Simulation summary

## Ge₄SSe₃ (Pmmm, orthorhombic)
PET-OMAD-S (machine-learned potential) results
bulk elastic modulus: 63 GPa

## AlInN₂ (P-6m2, hexagonal)
PBEsol+D3(BJ) results
calculated energy gap: 0.0 eV
experiment: Al0.5In0.5N (alloy, wurtzite, P63mc): optical gap 2.56 eV (film, sputtered on sapphire, degenerate n-type 10^20-10^21 cm-3, Burstein-Moss shifted)

## TiTaO₄ (I-4m2, tetragonal)
GGA-PBE results
ΔHf: -2.9 eV per atom

## CdCl₂ (R-3m, rhombohedral), (0001) biaxial strain, ε = +3%
PBE+D3 results
remark: doubtful
harmonic average of the effective mass of holes over crystal directions: 1.429 m_0

## WMo₃N₄ (P2/m, monoclinic), -0.5% uniaxial strain parallel to [010]
GGA-PBEsol results
electronic density of states near the Fermi level (within about 0.2 eV): 0.445 states/eV per atom
E_strained − E_unstrained: 0.445 meV atom⁻¹
uniaxial normal stress (compression negative): -2.493 GPa

## MnCl₂ (C2/m, monoclinic), under biaxial strain of -3% in the (001) plane, other dimensions fixed
LDA results
net magnetic moment μ: 0.0 μB per atom

## Ti2Ru4NiAl3 (P4mm)
PET-OMat-S (machine-learned potential) results
remark: without LO-TO splitting
highest phonon wavenumber at q = 0 (without LO–TO splitting): 369 cm^-1

## CaCd2Sb2 (P-3m1)
GW (G0W0@PBE) results
remark: doubtful: the step to a band edge, which was taken from another method's bands, may not hold here
calculated minimum vertical band gap: 0.578 eV

## PbHgZn₂Te₄ (Cm, monoclinic)
GGA-PBEsol results
remark: doubtful: it includes the strain energy of another functional's geometry
ΔHf: -0.3 eV per atom

## NbTiO₄ (Cmmm, orthorhombic)
MACE-MPA-0 (machine-learned potential) results
ΔHf: -2.9 eV per atom

## SnSi₃ (P-4m2, tetragonal), (110) biaxial strain, ε = +1%
GGA-PBEsol results
remark: without LO-TO splitting
highest phonon wavenumber at q = 0 (without LO–TO splitting): 448 cm^-1

## CuIn (Pm-3m, cubic)
PET-OMAD-S (machine-learned potential) results
volume: 17 A^3/atom

## WMoP2I2 (Pmc21), -4.5% biaxial strain in the (010) plane, other dimensions held
r²SCAN results
electronic density of states near the Fermi level (within about 0.4 eV): 0.506 states/eV per atom

## TaNbC (P2/m, monoclinic)
GGA-PBE results
volume: 14 A^3/atom

## GeF2 (Pnma)
PET-MAD-S 1.6 (machine-learned potential) results
remark: doubtful: it includes the strain energy of another functional's geometry
ΔHf: -2.2 eV per atom
experiment: GeF2 (P212121): formation enthalpy -157.35 kcal/mol (298 K)

## Sn₃SeTe₂ (P-3m1, trigonal), (0001) biaxial strain, ε = -2.25%
r²SCAN results
E_strained − E_unstrained: 7.693 meV atom⁻¹
average in-plane stress (tensile positive): -1.548 GPa

## tetragonal BaTiO₃
GGA-PBE results
volume: 14 A^3/atom
experiment: volume 12.81 Å³/atom (298 K, diffraction)

## CdScInO₄ (R3m, rhombohedral), +3% uniaxial strain parallel to [0001]
RPBE results
harmonic average of the effective mass of holes over crystal directions: 2.325 m_0

## Cu2SSe (P3m1)
MACE-MPA-0 (machine-learned potential) results
volume: 19 A^3/atom

## LiNbS₃ (R3c, rhombohedral)
r²SCAN results
CBM effective mass: 0.64 m_0

## ZrTiMo₂Si₄ (Pmm2, orthorhombic), -1% uniaxial strain parallel to [001]
GGA-PBE results
volume: 16 A^3/atom

## MgCaZnO₃ (P3m1, trigonal)
GGA-PBE results
CBM effective mass: 0.31 m_0

## Sn4C9Si3 (P3m1), +2.4% biaxial strain in the (0001) plane
rVV10 results
volume: 14 A^3/atom

## WMo₃S₆Se₂ (Cm, monoclinic)
PET-OMAD-S+D3(BJ) (machine-learned potential) results
remark: without LO-TO splitting
highest phonon wavenumber at q = 0 (without LO–TO splitting): 452 cm^-1